Simulation summary

compound  symmetry  system  method  remark  result  experiment
Fe1 Mn6 Ni1  No. 200  -  DFT-r2SCAN  doubtful: the average over energy may be far from the value at the Fermi level itself, and can even change the other way  near-Fermi-level density of states (DOS, window half-width ≈ 0.2 eV) 1.359 states/eV per atom  -
Ge1 O6 Sn1 Zn2  No. 146  (0001) biaxial strain, ε = +1.5%  DFT-PBEsol  -  hole conductivity effective mass (directional harmonic mean) 2.748 m0  -
Sn3GeSi  R3m  -3% biaxial strain in the (0001) plane  DFT (LDA)  -  calculated band-gap energy 0.00 eV  -
cesium hexafluoroarsenate (CsAsF6)  No. 148  -  DFT (LDA)  -  atomic volume 14.8 Å³ per atom  -
Nb1 O10 Ta3  No. 6  20 GPa  DFT-PBEsol  -  first-shell O bond distance (max.) 2.148 Å; (V − V0)/V0 -7.748 %  -
In2GaAlP4  Cm  -1% biaxial strain in the (001) plane  DFT-r2SCAN  -  lattice parameter a 13.17 Å; b lattice parameter 3.969 Å; cell length c 7.022 Å; ρ 4.128 g cm⁻³; mean NN distance 2.403 Å; d_min(Ga–first shell) 2.363 Å  -
Ga1 O3 Y1  No. 194  -  DFT-r2SCAN  -  hole conductivity effective mass (directional harmonic mean) 1.196 m0; total energy with respect to the Pnma structure 24.45 meV per atom  -
Ba2 O6 Ti1 Zr1  No. 25  -2.25% (001) biaxial strain, out-of-plane dimension fixed  DFT-PBE  -  electron effective mass 0.73 m0  -
Nb1 Si6 V1 W1  No. 3  -  DFT-PBE  -  average distance from the W site to its 10 nearest neighbors 2.656 Å  -
Al5As4Sb  Cm  -  DFT-PBEsol  -  atomic volume 24.1 Å³ per atom  -
Ag1 Re2  No. 65  -  PET-MAD-S 1.6 (machine-learned potential)  doubtful: it relaxed to a cell whose proportions differ from the given one's by over 8%  atomic volume 15.5 Å³ per atom  -
SnO2  P3221  on the lattice of TiO2  DFT-PBE  -  calculated band-gap energy 1.88 eV  unstrained SnO2 (tetragonal): band gap = 3.6 eV (bulk value)
Ge1 S2 Sn1  No. 26  -  vdW-DF-C09  -  total energy with respect to the Pmn21-ordered phase -2.896 meV per atom  -
Br6 Cd1 Cs2 Pb1  No. 25  -  DFT-PBE  -  hole conductivity effective mass (directional harmonic mean) 0.413 m0  -
t-tellurium  -  -  PET-MAD-S 1.6 (machine-learned potential)  -  atomic volume 36.5 Å³ per atom  volume = 34.00 Å³/atom (diffraction)
4H-SiC  P63mc  -1.5% biaxial strain in the (0001) plane  GFN1-xTB (tight binding)  -  calculated band-gap energy 2.33 eV  unstrained SiC (4H polytype, P63mc): band gap = 3.26 eV
TaMoSe3Te  P3m1  -  rev-vdW-DF2  -  atomic volume 22.5 Å³ per atom  -
gamma-triphosphorus pentanitride  -  -  DFT (LDA)  doubtful  hole conductivity effective mass (directional harmonic mean) 0.996 m0  -
Lu6ZnGeC2  P4/mmm  -  DFT-PBEsol  -  ρ 9.994 g cm⁻³; mean NN distance 2.512 Å; lattice parameter a 4.646 Å; cell length c 9.330 Å; average distance from the Ge site to its 12 nearest neighbors 3.305 Å  -
Ca1 In2  No. 194  -  DFT-PBEsol  -  formation energy -0.50 eV/atom  -
Ga3PAs2  P63mc  -  PET-OMat-S+D3(BJ) (machine-learned potential)  -  atomic volume 22.0 Å³ per atom  -
Ga1 Sc3 Si1  No. 221  -  DFT-PBE  -  formation energy -0.18 eV/atom  -
RuCo2Ni2Si10  R3m  -3% uniaxial strain along [1-100]  DFT-PBEsol  -  near-Fermi-level density of states (DOS, window half-width ≈ 0.4 eV) 0.262 states/eV per atom; energy relative to the unstrained structure 5.534 meV per atom; uniaxial tensile stress (negative in compression) -5.056 GPa  -
Al1 As1 Ga2 N4  No. 6  -  PET-MAD-S 1.6 (machine-learned potential)  without LO-TO splitting  highest optical phonon frequency at Γ 877 cm^-1  -